Calculated properties

At the GW (G0W0 from r²SCAN) level, Pb$_{3}$Si$_{3}$N$_{8}$ (P$\bar{6}$, No. 174) ((0001) biaxial strain, ε = +1.6%) shows a theoretical band-gap energy of 0.9 eV.

According to PBEsol+SOC, MoCu$_{5}$ (P$\bar{6}$2m, No. 189) (keeping the MoNi$_{5}$ lattice) has a theoretical band-gap energy of 0.0 eV.

According to sX-LDA, RhBiSe (P2$_{1}$3, No. 198) (+3% biaxial strain parallel to (111), zero out-of-plane strain) has a theoretical band-gap energy of 0.3 eV.

At the M11 level, Li$_{3}$NbO$_{4}$ (I4/mmm, No. 139) shows a theoretical band-gap energy of 8.1 eV.

According to r2SCAN, Cd4Sn4Se7Te (Pmm2) has a theoretical band-gap energy of 0.0 eV.

At the DSH level, C$_{8}$H$_{10}$ (P2$_{1}$/c, No. 14) shows a theoretical band-gap energy of 7.1 eV.

At the HSE03 level, D019 MoIr$_{3}$ ([1$\bar{1}$00] axis strained uniaxially by +3%) shows a theoretical band-gap energy of 0.0 eV.

According to rSCAN, W3CrO12 (Cm) (at 10 GPa) has a theoretical band-gap energy of 1.4 eV.

According to evGW@r²SCAN, La$_{4}$Ti$_{3}$O$_{12}$ (R$\bar{3}$, No. 148) ((0001) biaxial strain, ε = +0.8%) has a theoretical band-gap energy of 5.6 eV. As measured, unstrained La4Ti3O12 (R-3) has a band gap of 3.95 eV (powder, diffuse reflectance onset).

At the PBE0 level, C$_{26}$H$_{8}$Br$_{2}$F$_{14}$N$_{2}$O$_{4}$ (P$\bar{1}$, No. 2) (P = 1 GPa) shows a theoretical band-gap energy of 3.2 eV.

At the vdW-DF3-opt1 level, Pt$_{2}$Ge$_{3}$ (P$\bar{3}$m1, No. 164) shows a theoretical band-gap energy of 0.0 eV.

According to LDA, FeIr4Si2 (R-3m) has a theoretical band-gap energy of 0.0 eV.

At the vdW-DF level, SrMgZnF6 (P312) (+0.5% biaxial strain in the (0001) plane) shows a theoretical band-gap energy of 5.9 eV.

At the HSE06 level, Cu4ZnCdSn2S8 (C2) (+1% biaxial strain in the (001) plane) shows a theoretical band-gap energy of 1.3 eV.

According to GW (G0W0 from HSE06), ZnInGaO$_{4}$ (Imma, No. 74) has a theoretical band-gap energy of 3.9 eV. Measurements on ZnInGaO4 (phase not stated) find a band gap of 3.4 eV.

At the evGW0@r²SCAN level, δ-K$_{3}$AlF$_{6}$ (input cell with Fm-3m symmetry) shows a theoretical band-gap energy of 11.1 eV.

According to PBE0, La$_{8}$As$_{4}$Sb$_{3}$P (I4/mmm, No. 139) ([001] axis strained uniaxially by +3%) has a theoretical band-gap energy of 0.4 eV.

At the HSE12 level, MgCdY$_{6}$Si$_{4}$ (P4/mmm, No. 123) shows a theoretical band-gap energy of 0.0 eV.

At the r²SCAN+D3(BJ) level, beta-acetonitrile (C2H3N) (Cmc21) (at 3 GPa) shows a theoretical band-gap energy of 6.2 eV.

According to evGW0@r²SCAN, Al$_{5}$N$_{3}$O$_{3}$ (Pmm2, No. 25) has a theoretical band-gap energy of 6.0 eV.

At the optB88-vdW level, Ni$_{3}$N (P6$_{3}$22, No. 182) ([1$\bar{1}$00] axis strained uniaxially by +1%) shows a theoretical band-gap energy of 0.0 eV.

According to PBEsol, Mn$_{5}$Ni$_{6}$Si (Immm, No. 71) has a theoretical band-gap energy of 0.0 eV.

According to HSE06+D3(BJ), Zr2TiPtSe8 (P2/m) (at 1 GPa) (remark: doubtful) has a theoretical band-gap energy of 0.3 eV.

According to r2SCAN, Mg4AuCu2Al (C2/m) (+0.75% shear strain between [100] and [010]) has a theoretical band-gap energy of 0.0 eV.

According to HSE06, Cs$_{3}$InF$_{6}$ (Fm$\bar{3}$m, No. 225) has a theoretical band-gap energy of 7.1 eV.

At the HSE06 level, SnPtS$_{2}$Te$_{2}$ (Imm2, No. 44) (uniaxial [010] strain of +2%, laterally clamped) (remark: doubtful) shows a theoretical band-gap energy of 0.2 eV.

According to HISS, CdPI (Cmcm, No. 63) has a theoretical band-gap energy of 0.0 eV.

At the HSE06+D3 level, C14H4S12 (P-1) (at 4 GPa) shows a theoretical band-gap energy of 1.6 eV.

According to HSE06, Bi$_{2}$O$_{2}$Te (I4/mmm, No. 139) (+1.5% [100]/[001] shear strain) has a theoretical band-gap energy of 0.3 eV.

At the HSE06 level, Al₁₂W₂NbTi (Pmmm, No. 47) shows a theoretical band-gap energy of 0.0 eV.

At the HSE06 level, GaBN$_{2}$ (P$\bar{4}$m2, No. 115) ([110] axis strained uniaxially by -1%) shows a theoretical band-gap energy of 4.3 eV.

At the r²SCANh level, IrSbTe (P213) shows a theoretical band-gap energy of 1.4 eV.